Simulation summary

r2SCAN+U gives CuNi2Ti3(PO4)6 (space group P1) a volume of 11.9 Å³/atom.
r2SCAN+rVV10 gives CsLi2TaSe4 (space group Ama2) a volume of 30.4 Å³/atom.
r²SCAN predicts that La3Ni2Sn7 (space group Cmmm, #65) has a volume of 24.9 Å³/atom.
r2SCAN+rVV10 gives K3Sc3NpS8 (space group R-3m, #166) a volume of 24.7 Å³/atom.
r2SCAN+rVV10 gives Cs2NbBr6 (space group Fm-3m, #225) a volume of 33.9 Å³/atom.
r2SCAN+rVV10 predicts that K6YbBr8 (space group Fm-3m, #225) has a volume of 36.6 Å³/atom.
r²SCAN gives LaCu (space group Cmcm, #63) a volume of 25.0 Å³/atom.
r2SCAN+rVV10 predicts that Ag2MgSnTe4 (space group I-4, #82) has a volume of 33.0 Å³/atom.
r²SCAN predicts that La3Rh4Ge2 (space group C2/m, #12) has a volume of 21.7 Å³/atom.
r2SCAN+rVV10 predicts that Hf4Fe2Bi5 (space group P2/m, #10) has a volume of 27.0 Å³/atom.
r²SCAN gives Sc2RuZnC (space group P4/mmm) a volume of 15.9 Å³/atom.
r²SCAN gives Mg2Rh5ZnB2 (space group P4/mbm) a volume of 12.7 Å³/atom.
r²SCAN predicts that La2Mg4RhIr (space group Amm2, #38) has a volume of 22.9 Å³/atom.
r2SCAN+U gives ZnMnCr2F8 (space group C2/m, #12) a volume of 12.6 Å³/atom.
r2SCAN+U predicts that Sr2FeCrO6 (space group P1) has a volume of 11.5 Å³/atom.
r2SCAN+rVV10 gives Cs4BrCl3 (space group Cmmm) a volume of 42.9 Å³/atom.
r2SCAN+rVV10 gives C14H13N3O3S (space group P2_1, #4) a volume of 9.6 Å³/atom.
r²SCAN predicts that Fe3ZnAl4 (space group P4/mmm) has a volume of 13.1 Å³/atom.
r²SCAN gives YbNp(PO4)2 (space group C2, #5) a volume of 12.4 Å³/atom.
r²SCAN gives HoCuSi (space group P6_3/mmc, #194) a volume of 18.2 Å³/atom. Measurements on it find a volume of 18.17 Å³/atom (diffraction).
r²SCAN predicts that Sc5In3 (space group P6_3/mcm, #193) has a volume of 23.9 Å³/atom.
r2SCAN+rVV10 predicts that ZnNpBr6 (space group P-31m) has a volume of 31.7 Å³/atom.
r²SCAN predicts that YSc3C2Te2 (space group P3m1) has a volume of 19.3 Å³/atom.
r²SCAN gives LaIrPtAl5 (space group Imm2, #44) a volume of 18.6 Å³/atom.